Calculated properties

PBEsol predicts that Fe3PtCo2 (space group Cmmm) has a magnetic moment per atom of 1.9 Bohr magnetons per atom.
PBEsol predicts that TbCuP2 (space group I-4m2) has a magnetic moment per atom of 1.4 Bohr magnetons per atom.
rVV10 predicts that Mg3Cu2ZnO6 (space group Pm) has a magnetic moment per atom of 0.0 Bohr magnetons per atom.
HSE06 predicts that Ir2Ni (space group P-3m1) (uniaxial strain ∥ [11-20]: +2%, transverse dimensions constant) has a magnetic moment per atom of 0.3 Bohr magnetons per atom.
r2SCAN predicts that PbRuTeO6 (space group P312) (at 2.5 gigapascals) has a magnetic moment per atom of 0.2 Bohr magnetons per atom.
r2SCAN+rVV10 predicts that Co6N (space group P-31m) has a magnetic moment per atom of 1.6 Bohr magnetons per atom.
MS-B86bl predicts that Ba2ZrMnO6 (space group Fm-3m) (remark: not the ground state) has a magnetic moment per atom of 0.3 Bohr magnetons per atom.
optB88-vdW gives NaLi2MoF6 (space group R-3) (+3% uniaxial strain along [0001]) a magnetic moment per atom of 0.3 Bohr magnetons per atom.
HSE06 predicts that titanium (space group Pm-3n) has a magnetic moment per atom of 1.0 Bohr magnetons per atom.
PBEsol+SOC predicts that L10 CoPt (space group P4/mmm) has a magnetic moment per atom of 1.1 Bohr magnetons per atom. Experiment gives it a net moment of 1.2 μB/atom.
WC predicts that NiPtGe (space group F-43m) (on the lattice of PdPtGe) has a magnetic moment per atom of 0.0 Bohr magnetons per atom.
LDA (VWN) predicts that Ba2V2Se2OF2 (space group I4/mmm) (under uniaxial strain of +1.5% in the [100] direction) (remark: not the ground state) has a magnetic moment per atom of 0.4 Bohr magnetons per atom.
MGGAC predicts that EuCu2Sn2 (space group C2/m) (fixed CaCu2Sn2 cell) has a magnetic moment per atom of 1.4 Bohr magnetons per atom.
HISS gives FeRh3Al2 (space group P4/mmm) a magnetic moment per atom of 0.8 Bohr magnetons per atom.
optB86b-vdW+U predicts that GdSnS (space group P4/nmm) has a magnetic moment per atom of 2.4 Bohr magnetons per atom.
PBEsol predicts that Mn2CoIn (space group F-43m) (-1.5% biaxial strain parallel to (111), zero out-of-plane strain) (remark: not the ground state) has a magnetic moment per atom of 1.9 Bohr magnetons per atom. In the lab, unstrained Mn2CoIn (F-43m) shows a saturation moment per atom of 0.475 μB (polycrystal, 5 K, SQUID).
r2SCAN predicts that VSnS2Se2 (space group Pm) (at 6 GPa) has a magnetic moment per atom of 0.2 Bohr magnetons per atom.
HSE06 predicts that Ni3AgN (space group Pm-3m) (-1.5% (001) biaxial strain) has a magnetic moment per atom of 0.3 Bohr magnetons per atom.
PBEsol gives CsNdO2 (space group R-3m) a magnetic moment per atom of 0.8 Bohr magnetons per atom.
optB88-vdW predicts that PdNi8 (space group I4/mmm) has a magnetic moment per atom of 0.6 Bohr magnetons per atom.
rMS-RPBEl predicts that Ba2ScRuO6 (space group Fm-3m) (remark: not the ground state) has a magnetic moment per atom of 0.3 Bohr magnetons per atom.
PBEsol predicts that CaCoF6 (space group R-3m) (fixed BaCoF6 cell) has a magnetic moment per atom of 0.1 Bohr magnetons per atom.
LDA gives MnTe (space group Cmc21) (+2.4% biaxial strain in the (100) plane, other dimensions held) a magnetic moment per atom of 0.0 Bohr magnetons per atom.
PBEsol+SOC predicts that MnCo2Al3 (space group Cmmm) (remark: not the ground state) has a magnetic moment per atom of 0.0 Bohr magnetons per atom.